Compound; Space group; Case; Method; Remark; Result; lab value
Al2Ge2O7; C2/c, monoclinic; -; GGA-PBEsol; -; min. internuclear distance 1.712 Å; -
(110)-oriented chalcopyrite copper indium sulfide surface; -; t_film = 5.8 Å; PET-OMat-S (machine-learned potential); -; surface energy σ 0.4 J/m²; -
BaMg2Tl; Fm-3m; (110) surface, 5.4 Å film; GGA-PBEsol; doubtful; density of states within about 0.2 eV of the Fermi energy 0.871 states/eV per atom; -
ordered GeS0.5Se0.5; Pmc2_1, orthorhombic; 2D slab, 1L; HSE06@PBE; -; ionization potential (IP) 4.9 eV; GeS0.5Se0.5 (alloy, Pnma): ionisation energy 5.6 eV (XPS)
GeSi4C4Sn; Cm, monoclinic; neutral vacancy on the Si sublattice (V_{Si}) (site 3 of 4), 30 atoms per supercell, pure elements as reference; MACE-MPA-0 (machine-learned potential); -; energy of formation -0.8 eV; -
TiVSi4; P2/c; (001) surface, 8.1 Å film; GGA-PBE; -; density of states within about 0.2 eV of the Fermi energy 0.639 states/eV per atom; -
(110)-oriented B2 ScRh surface; Pm-3m, cubic; t_film = 11.3 Å; rVV10; -; electron work function 4.2 eV; -
ordered SnS0.5Se1.5; P3m1, trigonal; N atom occupying a S lattice site (N_{S}), 1/4 substitution; HSE; -; "computed energy separation between the highest filled and lowest empty states 0.366 eV; total spin magnetic moment of the cell 1 μB; largest atomic spin magnetic moment 0.535 μB"; -
(100)-oriented alpha-cristobalite silicon dioxide surface; -; t_film = 10.1 Å; r²SCAN; -; electron affinity (EA) 5.0 eV; SiO2 (phase not stated): electron affinity 0.9 eV
ordered Sn0.5Si0.5O2; P2, monoclinic; -; GGA-PBE; -; E_f -2.0 eV/atom; -
In2Te5; Cmc21; sheet, 2 layers; PBE+D3(BJ); -; cleaving energy 0.4 J/m²; -
Zr2NbC3; Immm, orthorhombic; -; GGA-PBE; -; "density of states within about 0.4 eV of the Fermi energy 0.268 states/eV per atom; intraband plasma frequency ωp (isotropic average) 5.068 eV; (ρλ)_avg over directions 12.75 10⁻¹⁶ Ω m²; excess enthalpy over a mechanical mixture of Fm-3m ZrC and Fm-3m NbC -12.47 meV atom⁻¹"; -
ordered In0.5Ga0.5S; P6_3mc, hexagonal; 2D slab, 3-layer-thick film; optB88-vdW; -; direction-averaged hole mass mh (harmonic mean) 3.903 m_0; -
In3Al2P4As; Cm, monoclinic; Zn atom occupying an In lattice site (Zn_{In}) (site 2 of 3), 1/9 substitution; PET-OMat-S (machine-learned potential); -; substitutional energy 0.2 eV; -
CoFe; R-3m; (10-10) surface, 3.6 Å film; GGA-PBEsol; -; largest atomic spin magnetic moment 2.772 μB; -
ordered InP0.5As0.5; Cm, monoclinic; -; GGA-PBE; -; E_f -0.2 eV/atom; -
HfZrSe4; I-4m2; (100) surface, 10.5 Å film; HSE; -; computed bandgap energy 1.2 eV; -
(100)-oriented CoCuSi2 surface; Pmn2_1, orthorhombic; t_film = 10.2 Å; GGA-PBE; -; electron work function 4.7 eV; -
Zr4InGa; P-6m2; -; LDA; -; mean atomic volume 20 A^3/atom; -
(010)-oriented PtAuSn8 surface; C222, orthorhombic; t_film = 11.8 Å; r²SCAN; -; density of states within about 0.2 eV of the Fermi energy 0.436 states/eV per atom; -
TiNbO4; -; (100) slab, ~10 Å slab cut parallel to {110} of the tetragonal parent structure, with Se occupying the outermost O sites; GGA-PBEsol; -; net spin moment 0.1 μB per atom; -
(100)-oriented ferroelectric orthorhombic hafnia surface; -; t_film = 7.9 Å; SevenNet-l3i5 (machine-learned potential); -; surface energy σ 1.1 J/m²; -
anti-NiAs-type niobium mononitride; -; Mo atom occupying a Nb lattice site (Mo_{Nb}), 1/18 substitution; PET-MAD-S 1.6 (machine-learned potential); -; substitutional energy 2.1 eV; -
ordered MoSi0.5Ge0.5; -; (100) slab, approximately 10 Å thick, with Nb on the outermost Mo sites; GGA-PBEsol; -; electron work function 4.1 eV; -
YSc2AlN4; Cm, monoclinic; -; PET-OMAD-S (machine-learned potential); -; "shear modulus (VRH average) 126.3 GPa; polycrystalline Young's modulus (Hill) 306.0 GPa; Poisson's ratio (Voigt–Reuss–Hill average) 0.212; longitudinal wave speed cL in a polycrystal 8.486 km s⁻¹; transverse wave speed cT in a polycrystalline solid 5.133 km s⁻¹; ΘD (elastic) 751.9 K"; -
(110)-oriented rock-salt indium(III) nitride surface; Fm-3m, cubic; t_film = 6.6 Å; GGA-PBEsol; -; surface energy σ 1.6 J/m²; -
TiZrCN; R3m, rhombohedral; B atom occupying a C lattice site (B_{C}) (next to 3 Ti and 3 Zr), 1/8 substitution; r²SCAN; -; "lattice parameter a 3.185 Å; cell length c 31.02 Å; average nearest-neighbor distance at the 6-coordinate dopant site 2.276 Å; volumetric strain based on volume per atom 0.735 %"; -
(100)-oriented ordered W0.5Mo0.5Si2 surface; C2/m, monoclinic; t_film = 11.7 Å; RPBE; -; electron work function 4.3 eV; -
Ru3Co; Imm2; (100) surface, 5.3 Å film; GGA-PBE; -; electron work function 4.2 eV; -
LaYAl2O6; R32, rhombohedral; neutral vacancy on the La sublattice (V_{La}), 40 atoms per supercell; LDA; doubtful: the moment doesn't fit the electron count, so bands are partly filled on this k-mesh; "computed maximum gap around the Fermi energy 4.598 eV; computed energy separation between the highest filled and lowest empty states 0.000 eV"; -
Sc2AlN3; C2/m; (100) surface, 13.8 Å film; MACE-MPA-0 (machine-learned potential); -; surface energy σ 2.5 J/m²; -
Ba2LaSbO6; R-3, rhombohedral; neutral Sb on the La site (Sb_{La}), 40 atoms per supercell, pure elements as reference; r²SCAN+D4; -; energy of formation 6.7 eV; -